Simulation summary

1. MoN [I4/mmm]: PBE DOS near EF (about ±0.2 eV) 0.476 states/eV per atom, avg. Fermi velocity vF 4.632 10⁵ m/s
2. Cu1 Ni1 [C2/m]: LDA avg. Fermi velocity vF 2.404 10⁵ m/s
3. Hf1 N2 Zr1 [P-6m2], under biaxial strain of +0.8% in the (0001) plane: LDA unit cell dimension a 3.147 Å, unit-cell edge length c 5.359 Å, mass per unit volume 10.76 g cm⁻³, average nearest-neighbor distance 2.252 Å, shortest Zr–neighbor distance in the first coordination shell 2.269 Å, longest Zr bond length in the first coordination shell 2.269 Å
4. antifluorite Mg2Ge, at the lattice parameters of Mg2Si: LDA (VWN) (remark: doubtful: the gap is so narrow that the bands may be crossed or inverted) calculated energy gap 0.1 eV; vs observed: unstrained Mg2Ge (Fm-3m): band gap = 0.53 eV (300 K, indirect)
5. C2 La6 Pb1 Zn1 [P4/mmm]: PBEsol average volume per atom 27 Å^3/atom
6. Cu1 S2 Sb1 [R3m], pressurized to 2 GPa: r²SCAN average volume per atom 21 Å^3/atom; vs observed: Cu1 S2 Sb1 (Pnma) at ambient pressure: volume = 20.70 Å³/atom (diffraction)
7. WReS4 [P-6m2], at 3 GPa: rev-vdW-DF2 average volume per atom 17 Å^3/atom
8. As2 Sn1 Zn1 [P-4m2]: PBEsol B0 62 GPa
9. Pt1 S2 [P-3m1]: r²SCAN+rVV10 (remark: doubtful: it relaxed to a cell whose proportions differ from the given one's by over 8%) average volume per atom 19 Å^3/atom; vs observed: volume = 18.26 Å³/atom (diffraction)
10. AuGaSSe [R3m]: PBE+D3(BJ) (remark: doubtful) average volume per atom 24 Å^3/atom
11. WSTe [R3m], +2.25% shear strain between [0001] and [1-100]: PBE+D3(BJ) (remark: without LO-TO splitting) ω_max(Γ) 396 cm-1
12. zinc-blende GaN [F-43m], at 10 GPa: LDA H − H(P63/mmc) -222.4 meV/atom
13. Bi1 La1 O3 [R3c], pressurized to 5 GPa: CHGNet 0.3.0 (machine-learned potential) B0 72 GPa
14. wurtzite HgSe: Stillinger-Weber (force field) average volume per atom 28 Å^3/atom; vs observed: HgSe (F-43m): volume = 28.07 Å³/atom (diffraction)
15. Ba1 O3 Zr1 [Cmmm], at the lattice parameters of PbZrO3: PBEsol (remark: without LO-TO splitting) ω_max(Γ) 548 cm-1; vs observed: unstrained Ba1 O3 Zr1 (cubic perovskite, Pm-3m): highest zone-centre phonon = 516 cm⁻¹ (single crystal, infrared reflectivity with Kramers-Kronig analysis)
16. Ni1 Si2 Zr1 [Pmn21], under biaxial strain of -0.5% in the (010) plane: PBE DOS near EF (about ±0.2 eV) 0.301 states/eV per atom, strain energy 0.497 meV/atom, average in-plane stress (tensile positive) -1.169 GPa
17. C1 Mo1 Sn1 Ti1 [Pmm2]: LDA DOS near EF (about ±0.2 eV) 1.093 states/eV per atom, avg. Fermi velocity vF 2.291 10⁵ m/s
18. Li3ScAs2Mo2O14 [P-1], on the lattice of Li3AlAs2Mo2O14: PBE average nearest-neighbor distance 1.793 Å, mean bond length between the Sc site and its 6 nearest neighbours 2.074 Å
19. Al1 Ga1 N2 [P3m1], +2% strain applied along the [0001] axis: PBE+D3(BJ) directionally averaged hole effective mass (harmonic mean) 0.591 mₑ
20. Ge2 Hf1 O8 Zr1 [Amm2], at the lattice parameters of HfZrTi2O8: PBE (remark: doubtful) directionally averaged hole effective mass (harmonic mean) 2.161 mₑ
21. Ge5 Si3 Sn2 [R3m], uniaxial [0001] strain of +1.5%, laterally clamped: PBE strain energy 2.229 meV/atom, uniaxial normal stress (compression negative) 1.877 GPa
22. Nb1 Te4 W1 [P-6m2], +1% strain applied along the [1-100] axis: PBE DOS near EF (about ±0.2 eV) 0.561 states/eV per atom
23. In1 N6 Sc4 Y1 [Cm], +1.2% shear deformation between [010] and [001]: PBEsol (remark: without LO-TO splitting) ω_max(Γ) 639 cm-1
24. Cd1 Cu1 O6 Sn2 [R3]: PBE formation energy from the elements -1.2 eV/atom